Benchmark for PrCoO3 (Pnma)

Density: experiment: 7.575 g/cm³ (perovskite, from unit-cell volume) | calculated: r2SCAN+U 7.22 g/cm³
Volume: experiment: 10.89 Å³/atom (diffraction) | calculated: r2SCAN+U 11.39 Å³/atom